Computed values

Formula & Space group & System & Method & Remark & Volume [Å³/atom] & lab value \\
\hline
In$_{3}$CuAl$_{3}$Ge$_{2}$ & P$\bar{6}$2m & - & DFT-HSE06 & - & 20 & - \\
Ni3Ir2PtCu9 & Cm & - & DFT-r2SCAN & doubtful & 12 & - \\
Pt$_{6}$GaSn & Fm$\bar{3}$m & at 12 GPa & OFR2 & - & 15 & - \\
TiCu$_{3}$Al$_{2}$ & P6$_{3}$/mmc & - & DFT-r2SCAN & - & 13 & - \\
Lu$_{4}$CGa$_{2}$ & I4/mmm & - & r2SCAN+D3(BJ)-ATM & - & 22 & - \\
CuNi$_{2}$AuIn$_{2}$ & Cmmm & -1.5% uniaxial strain along [001] & DFT-r2SCAN & - & 17 & - \\
TaMoSi$_{2}$C$_{4}$ & P3m1 & at 2 GPa & DFT-r2SCAN & - & 12 & - \\
Rh$_{6}$AgCu & C2/m & - & DFT-HSE06 & - & 14 & - \\
Cu$_{5}$Sn & R32 & - & DFT-r2SCAN & - & 13 & - \\
YbRu$_{3}$B$_{2}$ & P6/mmm & - & r2SCAN-L & - & 13 & volume 12.89 Å³/atom (diffraction) \\
GeSnO$_{3}$ & R3m & - & DFT-r2SCAN & doubtful: two programs disagree under PBEsol & 14 & - \\
zircon-type gadolinium vanadate & - & -1.6% uniaxial strain along [001] & DFT-r2SCAN & - & 14 & unstrained GdVO4 (I41/amd): volume 13.63 Å³/atom (diffraction) \\
TiPd2 & I4/mmm & at 10 GPa & MEAM (force field) & - & 14 & - \\
NaIn$_{2}$Cl$_{3}$ & Immm & - & DFT-PBEsol & - & 28 & - \\
AuMnZrS$_{4}$ & Imma & - & DFT-PBEsol & - & 19 & - \\
Zn$_{2}$Al & Immm & - & DFT-PBEsol & - & 15 & - \\